monoclinic BaGa2As2 (P21/c, #14), (001) in-plane biaxial strain of +2.4% / DFT (PBE) / strain energy: 4.454 meV atom⁻¹ / average of the two in-plane principal stresses (tension taken as positive): 1.106 GPa
hexagonal ordered Si1.5Ge0.5C (P63mc, #186) / rev-vdW-DF2 / mean atomic volume: 13.9 A^3/atom
orthorhombic ordered HgS0.25Se0.5Te0.25 (Amm2, #38) / Stillinger-Weber (force field) / mean atomic volume: 28.6 A^3/atom
CoV2RuO6 (R3) / DFT (PBEsol) (remark: doubtful) / mean atomic volume: 9.4 A^3/atom
cubic LiAlNi4Se8 (F-43m, #216) / SevenNet-l3i5 (machine-learned potential) / minimum optical phonon frequency ω_min at the Γ point (imaginary modes negative): 55.90 cm-1
AlGaN2 (P3m1) / DFT (PBEsol) / calculated band gap Eg: 2.84 eV
monoclinic FeMoPBi (Pm, #6) / r2SCAN meta-GGA (remark: doubtful: it includes the strain energy of another functional's geometry) / E_f: 0.14 eV per atom
TiSiC2 (P3m1), +1.5% biaxial strain in the (0001) plane, other dimensions held / RPBE (remark: doubtful) / electron band mass: 0.28 m0
monoclinic ordered BiSbSe1.5Te1.5 (Cm, #8), at 3 gigapascals / PBE+D3(BJ) / mean atomic volume: 28.1 A^3/atom
NbP (I41md), -1.5% biaxial strain in the (100) plane / PET-MAD-S 1.6+D3(BJ) (machine-learned potential) (remark: without LO-TO splitting) / ω_max(Γ): 384 cm-1; vs observed: unstrained NbP (non-centrosymmetric body-centred tetragonal (NbAs type), I41md): highest zone-centre phonon 389.2 cm⁻¹ (single crystal, 300 K, polarized micro-Raman)
MnGa2O4 (Fd-3m), +1.5% uniaxial strain along [110] / MACE-MPA-0+D3(BJ) (machine-learned potential) / mean atomic volume: 11.2 A^3/atom
tetragonal Pb2HfRuO6 (P4mm, #99) / MACE-MPA-0 (machine-learned potential) / minimum optical phonon frequency ω_min at the Γ point (imaginary modes negative): -27.03 cm-1
hexagonal VMoN2 (P-6m2, #187), lattice fixed to that of NbMoN2 / RPBE / calculated band gap Eg: 0.00 eV
K2LiOs2O6 (R-3) / DFT (PBE) / unit-cell parameter a: 5.444 Å / c-axis lattice parameter: 18.40 Å / density: 5.923 g/cm³ / average nearest-neighbor distance: 2.164 Å / shortest center-to-vertex distance in the O coordination polyhedron: 2.003 Å / largest O–ligand distance in the first coordination shell: 2.009 Å
delta′-NbN (P63/mmc) / WC / DOS near EF (about ±0.2 eV): 0.206 states/eV per atom / mean Fermi velocity ⟨vF⟩: 4.527 10⁵ m/s
VS2, sheet, on the lattice of NbS2 / BLYP / net spin moment: 0.32 Bohr magnetons per atom